DFT results

At the MACE-MPA-0 (machine-learned potential) level, Mo2CoS4 (#12) shows a V/N of 15.3 A^3/atom. Experimentally, Mo2CoS4 (C2/m) has a volume of 15.82 Å³/atom (diffraction). At the DFT-PBE level, In2AlAs3 (#156) shows an elastic constant C44 of 25.47 GPa, a ν_VRH of 0.272, a theoretical Vickers hardness (Hv, empirical model) of 4.334 GPa, an isotropic aggregate VP of 4.345 km/s, a transverse acoustic velocity vT in polycrystalline form of 2.433 km/s and a θD^el of 267.2 K. At the SevenNet-l3i5 (machine-learned potential) level, RbSbRu2O6 (#123) (remark: without LO-TO splitting) shows a highest-frequency Γ mode without LO–TO splitting of 646 cm⁻¹. At the DFT-PBEsol level, a 2D sheet of SiP (biaxial in-plane strain ε = +2%) shows a directionally averaged hole effective mass (harmonic mean) of 1.475 m_e, an elastic strain energy of 7.675 meV/atom and a mean in-plane stress (σxx + σyy)/2 (negative in compression) of 2.030 N/m. At the DFT (LDA) level, Cd3In2GeO8 (#8) (-2% strain applied along the [100] axis) shows a calculated Eg (direct) of 0.611 eV. At the rev-vdW-DF2 level, α-Fe shows an elastic constant C12 of 160.4 GPa, an elastic constant C44 of 113.6 GPa, a largest single-site spin moment (m_max) of 2.126 μ_B, a ν_VRH of 0.303, an isotropic aggregate VP of 6.308 km/s and a transverse acoustic velocity vT in polycrystalline form of 3.352 km/s. As measured, it has a C12 of 141 GPa (α, single crystal), a C44 of 117.83 GPa (α, single crystal, 300 K, adiabatic), an ordered moment of 2.18 μB (for Fe, net of 3d and 4s parts, neutron diffraction), a Poisson's ratio of 0.293 (bcc), a longitudinal speed of sound of 5.85 km/s (plate (bulk) velocity) and a transverse speed of sound of 3.23 km/s (293 K, isotropic solid). At the DFT-PBEsol level, FeGe2Te2Se (#1) (remark: not the ground state) shows a formation energy per atom of 0.04 eV/atom. At the DFT-PBE level, ordered Si0.5Ge0.25Sn0.25 (#156) (-1.5% strain applied along the [11-20] axis) shows a calculated bandgap of 0.00 eV. At the DFT-PBE level, Hf3SiO8 (#71) (-0.8% strain applied along the [010] axis) shows a V/N of 11.4 A^3/atom. According to DFT-PBEsol, Ag3Cd (P63/mmc) has a cell length a of 5.801 Å, a lattice constant c of 4.753 Å, a crystal density of 10.45 g/cm³, an average nearest-neighbor distance ⟨dNN⟩ of 2.883 Å, a min. Cd–1NN distance of 2.901 Å and a longest Cd–X distance (X = first-shell neighbor) of 2.915 Å. At the GW (G₀W₀@LDA) level, cubic CaZrO3 (#221) shows a calculated bandgap of 5.19 eV. According to BLYP, CoAl (#166) (FM spin arrangement) has a formation energy per atom of -0.23 eV/atom. As measured, CoAl (Pm-3m) has a formation enthalpy of -113 kJ/mol, or -0.585 eV/atom. At the DFT-PBE level, NbMoCN (#156) shows a formation energy per atom of -0.45 eV/atom. At the PBEsol+D3(BJ) level, LaBi2O4Cl (#123) (shear strain of +2.25% between the [110] and [001] directions) shows an elastic strain energy of 0.535 meV/atom and a shear stress τ of 0.463 GPa. At the DFT-r2SCAN level, ordered In0.5Ga0.5P0.5Sb0.5 (#160) (+3% strain applied along the [11-20] axis) shows a near-Fermi-level density of states (DOS, window half-width ≈ 0.2 eV) of 0.108 states/eV per atom. At the HSE06@PBE level, Se (#152) (-1.2% (0001) biaxial strain) shows a calculated bandgap of 0.86 eV. In experiments on unstrained Se (P3121), the band gap is 1.8 eV (298 K). According to r²SCAN+D3(BJ), ZnGeN2 (#187) (under 12 GPa pressure) has a near-Fermi-level density of states (DOS, window half-width ≈ 0.2 eV) of 0.270 states/eV per atom and a mean Fermi speed of 4.087 10⁵ m/s. According to PET-OMAD-S (machine-learned potential), willemite-II Si3N4 (+1% (001) biaxial strain) has an elastic strain energy of 2.160 meV/atom and an average in-plane stress (tensile positive) of 3.640 GPa. According to DFT-PBEsol, VMoN2 (#164) (-3% (0001) biaxial strain) has a cell length a of 2.696 Å, a lattice constant c of 5.522 Å, a crystal density of 8.354 g/cm³, an average nearest-neighbor distance ⟨dNN⟩ of 2.054 Å, a min. V–1NN distance of 2.027 Å and a longest V–X distance (X = first-shell neighbor) of 2.027 Å. According to DFT-PBE, TiSnS4 (#74) (-4.5% (001) biaxial strain) has an elastic strain energy of 24.72 meV/atom and an average in-plane stress (tensile positive) of -4.140 GPa. At the SevenNet-0 (machine-learned potential) level, Mn2FePt9 (#123) shows a Voigt–Reuss–Hill shear modulus of 45.79 GPa, an isotropic Young's modulus in the Voigt–Reuss–Hill (VRH) scheme of 128.7 GPa, an elastic constant C11 of 268.5 GPa, an elastic constant C12 of 199.3 GPa, an elastic constant C13 of 204.3 GPa and an elastic constant C33 of 277.6 GPa. According to PBE+D3(BJ), klockmannite CuSe (#194) has a V/N of 19.7 A^3/atom. Experimentally, it has a volume of 19.31 Å³/atom (diffraction). According to DFT-PBEsol, ordered Si0.5Ge0.5 (#164) (-1.2% (0001) biaxial strain) has a softest optical mode frequency at q = 0 (negative if unstable) of 52.24 cm⁻¹. According to MACE-MPA-0 (machine-learned potential), rocksalt TiC (#225) has a V/N of 10.2 A^3/atom. In the lab, it shows a volume of 10.13 Å³/atom (diffraction). At the PW91 level, CrFeNiCu (#99) shows a V/N of 11.5 A^3/atom. At the DFT-PBEsol level, Mn3NiN (#115) shows a net magnetization of 0.00 μB/atom. At the PET-OMat-S+D3(BJ) (machine-learned potential) level, ordered Cd0.5Zn0.5O (#156) (under 5 GPa pressure) (remark: without LO-TO splitting) shows a highest-frequency Γ mode without LO–TO splitting of 565 cm⁻¹. At the PET-OMat-S (machine-learned potential) level, MgMnSc4Se8 (F-43m) shows a formation energy per atom of -1.46 eV/atom. According to vdW-DF, In2NAs (#156) has a near-Fermi-level density of states (DOS, window half-width ≈ 0.2 eV) of 0.213 states/eV per atom. According to DFT-PBEsol, NbAl2 (#225) has a formation energy per atom of 0.48 eV/atom. At the DFT-HSE06 level, SnO2 (#137) shows a calculated Eg (direct) of 2.301 eV. Experimentally, SnO2 (P42/mnm) has a band gap of 3.5 eV (n-type electrode). According to DFT-PBE, ReO3-type WO3 (remark: doubtful) has a crystal density of 6.873 g/cm³. Measurements on WO3 (P21/c) find a density of 7.16 g/cm³ (crystalline, approximate).